According to r²SCAN+rVV10, Hf3NbRe3Os (P4mm) has an average volume per atom of 16.9 Å³ per atom.
According to r²SCAN, GeSbTe3 (R3m) has an rms electron velocity at the Fermi level of 6.74 10⁵ m/s, a plasma frequency ωp along a of 4.77 eV, a b-axis plasma energy ħω_p of 4.77 eV, a plasma frequency ωp along c of 4.09 eV and a difference between the maximum and minimum plasma frequencies (r2SCAN) of 0.69 eV.
At the r²SCAN level, tin(IV) sulfide (Fd-3m) shows an average volume per atom of 23.7 Å³ per atom.
At the r²SCAN level, the (331) surface of Ca6Sn2NCl (Fm-3m) shows a surface formation energy of 0.78 J m-2.
At the r²SCAN+U level, rhombohedral LaCuO3 shows a magnetization M of 0.00 Bohr magnetons per atom.
According to r²SCAN, with independent particles, Co2Mn10S7 (P-4m2) (gap: HSE06, wavelength: 193, period: 100, width: 30, height: 150) has a thin-film refractive index (n) at λ = 193 nm of 1.98 and a thin-film extinction coefficient (k) at λ = 193 nm of 1.27.
At the Boltzmann equation in r²SCAN level, lithium metasilicate (Cmc21) (temperature: 300) shows a r2SCAN BTE lattice thermal conductivity at room temperature, averaged over x, y and z of 13.26 W m-1 K-1, a lattice thermal conductivity along the least conductive direction at room temperature (r2SCAN) of 11.2 W m-1 K-1, a ratio of maximum to minimum directional lattice thermal conductivity at room temperature from the Boltzmann transport equation with the r2SCAN functional of 1.41, an average phonon linewidth-to-frequency ratio at room temperature from the Boltzmann transport equation with r2SCAN of 1.41 % and a relative coherence contribution to the lattice thermal conductivity at room temperature (BTE, r2SCAN) of 3.52 %.
According to r²SCAN, NaGaTe2 (Cmc21) has a maximum electromechanical coupling coefficient k_t² of 3.8 %, a maximum longitudinal piezoelectric strain coefficient of 17.8 pC/N, an e33,max of 0.31 C/m2, a maximum effective transverse piezoelectric coefficient e31,f of 0.32 C/m2, a maximum piezoelectric voltage constant g33 of 198.0 mV m/N and a (e31,f²/ε)_max of 1.2 GPa.
According to r²SCAN, CuBeSi (F-43m) has a ΔEf of 0.16 eV/atom.
At the r²SCAN+rVV10 level, K8Ag4InAl3As8 (P222) (temperature: 300) shows a lattice thermal conductivity along [001] at room temperature obtained by solving the BTE with r2SCAN force constants of 1.05 W m-1 K-1.
At the r²SCAN level, MnAuSn (F-43m) shows a bulk modulus B of 91 GPa.
According to PBEsol with the coupling to phonons, with spin-orbit coupling, Nb6InSb (Pm-3) has an electronic specific heat coefficient γ including spin-orbit coupling of 60.40 mJ/(mol K²).
According to r²SCAN with the gap of HSE06, with independent particles, Li5Ag2CuMg4Ge4Te16 (P-4) has a thin-film extinction coefficient (k) at λ = 248 nm of 1.57 and a thin-film refractive index (n) at λ = 248 nm of 2.78.
At the r²SCAN+rVV10 level, InGeS (R-3m) shows a mass per unit volume of 4.84 g/cm^3, an energy relative to competing phases of 22 meV/atom and an E_coh of 3.72 eV/atom.
According to HSEsol, RuSi (F-43m) has a calculated lowest direct bandgap of 0.59 eV, a calculated fundamental gap including spin–orbit effects of 0.46 eV, a mass per unit volume of 6.06 g/cm^3 and an energy relative to competing phases of 1167 meV/atom. In the lab, RuSi (FeSi type, P213) shows a density of 8.25 g/cm³. In the lab, RuSi (P213) shows a band gap of 0.26 eV (electrical transport) and a band gap of 0.31 eV (activated resistivity).
According to r²SCAN, zinc germanate (R-3) has a mass per unit volume of 4.78 g/cm^3, an energy relative to competing phases of 8 meV/atom and an E_coh of 4.34 eV/atom. Experimentally, Zn2GeO4 (R-3) has a density of 4.823 g/cm³ (R-3).